[vdW-DF-cx] orthorhombic TlAgSe in Pnma, #62: volume = 24 Å³ per atom; vs experiment: volume 25.11 Å³/atom (diffraction)
[r²SCAN] monoclinic LiSrGaN2 in P2/m, #10: volume = 13 Å³ per atom; vs experiment: LiSrGaN2 (C2/m): volume 13.00 Å³/atom (diffraction)
[r²SCAN] monoclinic BaPt(CN)4 in C2/m, #12, spin-paired calculation: volume = 20 Å³ per atom
[r2SCAN+rVV10] rhombohedral NaCaBr3 in R-3, #148: volume = 30 Å³ per atom
[PBE] tetragonal MgPa2O6 in P4_2/mnm, #136: volume = 14 Å³ per atom
[r²SCAN] monoclinic Li2ZrBr4Cl2 in C2/c, #15: volume = 27 Å³ per atom
[r2SCAN+D3] orthorhombic YSI in Pmmn, #59: volume = 34 Å³ per atom
[r2SCAN+U] CsCoCrF6 in C2/m: volume = 16 Å³ per atom
[PBE] La7Ir3 in P63mc: volume = 30 Å³ per atom
[r²SCAN] rhombohedral Mg3Ni6SiB2 in R-3m, #166: volume = 12 Å³ per atom
[r2SCAN+rVV10] tetragonal Ti3Cd2 in I4/mmm, #139: volume = 18 Å³ per atom
[r2SCAN+U] orthorhombic TiVO4 in C222_1, #20: volume = 11 Å³ per atom
[r2SCAN+rVV10] tetragonal Tl2AgAsSe4 in I-42m, #121: volume = 27 Å³ per atom
[r²SCAN] PmRhIn5 in P4/mmm: volume = 23 Å³ per atom
[r²SCAN] rhombohedral Re3GeAs6 in R-3m, #166: volume = 17 Å³ per atom
[r²SCAN] Lu3BO6 in Cmc21: volume = 11 Å³ per atom